Formula; Symmetry; Case; Method; Result; expt.
KO₃Br; R3m, rhombohedral; under biaxial strain of -1% in the (0001) plane; DFT-PBE; "softest optical mode frequency at q = 0 (negative if unstable) 68.67 cm^-1; relative permittivity εr (electronic contribution, averaged over directions) 2.737; mean long-wavelength refractive index 1.655; linear birefringence (e-ray index minus o-ray index) -0.139"; unstrained KO3Br (R3m): refractive index 1.678 (powder, at 589 nm, in the basal plane, grain immersion)
ordered Mg₀.₂₅Hg₀.₂₅Zn₀.₅; Fm3̄m, cubic; -; DFT-PBEsol; softest optical mode frequency at q = 0 (negative if unstable) 95.25 cm^-1; -